Task: estimate the LDA result for TiZnIn (P6₃/mmc).
Answer: computed E_gap 0.0 eV

Task: estimate the HSE06 result for PbHfN₂O₈ (P3̄).
Answer: mass per unit volume 6.374 g/cm³, mean NN distance 1.530 angstrom, cell length a 4.636 angstrom, unit-cell parameter c 7.581 angstrom and mean distance between the lead site and the 12 closest atoms 2.868 angstrom

Task: estimate the optB88-vdW result for URhAl (P-62m) (+2.25% uniaxial strain along [0001], other dimensions held).
Answer: net magnetization 0.6 Bohr magnetons per atom
In the lab, unstrained URhAl (P-62m) shows a saturation moment per atom of 0.35 μB (single crystal, 2 K, SQUID magnetometry).

Q: What does PET-OMat-S (machine-learned potential) give for Co₂Pt₂PdMn₂Ni (C2/m) (remark: without LO-TO splitting)?
A: The ω_max(Γ) is 271 1/cm.

Q: What does PBEsol give for C₄H₇BrINSe₂ (Cc) (keeping the C₄H₇BrINS₂ lattice) (remark: doubtful)?
A: The harmonic mean of the directional hole effective masses is 2.581 mₑ.

Q: What does r2SCAN+SOC give for PtAl₂ (I4/mmm)?
A: The density of states N(E) averaged over approximately E_F ± 0.2 eV is 0.229 states/eV per atom.

Q: What does PBEsol give for Rb₂LaReN₄ (I4̄)?
A: The E_f is -0.7 eV per atom.

Q: What does PBEsol give for Ba2ZnO3 (Immm)?
A: The electron band mass is 0.58 mₑ.

Task: estimate the PET-OMAD-S (machine-learned potential) result for NbW2Ge2Si4 (Fmm2).
Answer: G_H 140.7 GPa, VRH Young's modulus 337.6 GPa, Hill-averaged Poisson ratio 0.200, longitudinal wave speed c_L in a polycrystal 6.343 km s⁻¹, transverse sound velocity v_t of the polycrystalline aggregate 3.886 km s⁻¹ and Debye temperature (elastic) 527.2 K

Q: What does EAM (force field) give for MoCo (Pm3̄m) (remark: not the ground state)?
A: The mean atomic volume is 14 Å³ per atom.

Q: What does HSE06 give for MnFe₂Cd (P4/mmm)?
A: The mean atomic volume is 16 Å³ per atom.

Task: estimate the r2SCAN result for NiAgSn₆ (P3̄).
Answer: mean atomic volume 24 Å³ per atom

Task: estimate the r2SCAN result for GaB₃NPAs₂ (Cm).
Answer: computed E_g^dir 0.703 eV

Task: estimate the AM05 result for MgMnPd2 (R-3m).
Answer: net magnetization 0.0 Bohr magnetons per atom

Q: What does r2SCAN give for Mg4IrPtAl2 (P-6m2) (at 4 GPa)?
A: The volume change is -3.707 %.

Q: What does LAK give for anticotunnite Mg₂Ge?
A: The mean atomic volume is 20 Å³ per atom.

Task: estimate the PBEsol result for Ag₂ZnGeSe₃Te (Amm2).
Answer: mean atomic volume 26 Å³ per atom

Task: estimate the PBEsol+SOC result for MgNbFe₂ (Fm3̄m).
Answer: density of states N(E) averaged over approximately E_F ± 0.2 eV 1.156 states/eV per atom, highest spin moment of any atom 0.703 μB and largest orbital moment magnitude on any atom 0.042 μB

Q: What does HSE06+D3(BJ) give for C4H10F4GeS2 (P21/c) (at 1.5 GPa)?
A: The mean atomic volume is 9 Å³ per atom.
Experiment gives C4H10F4GeS2 (P21/c) at ambient pressure a volume of 10.28 Å³/atom (120 K, diffraction).

Q: What does BEEF-vdW give for Hf₄WN₄ (I4/m)?
A: The density of states N(E) averaged over approximately E_F ± 0.2 eV is 0.182 states/eV per atom.

Task: estimate the PBEsol result for Mn₂Fe₅In (I4/mmm) (keeping the Mn₂Fe₅Al lattice) (remark: doubtful).
Answer: net magnetization 1.2 Bohr magnetons per atom

Task: estimate the HSE06 result for LiO2 (P42/mnm).
Answer: computed E_gap 0.0 eV

Q: What does PET-OMat-S (machine-learned potential) give for Rh7Au (Fm-3m)?
A: The longitudinal wave speed c_L in a polycrystal is 5.258 km s⁻¹, the transverse sound velocity v_t of the polycrystalline aggregate is 2.899 km s⁻¹ and the Debye temperature (elastic) is 394.3 K.

Q: What does r2SCAN give for TiMo₄In (F4̄3m)?
A: The mean atomic volume is 17 Å³ per atom.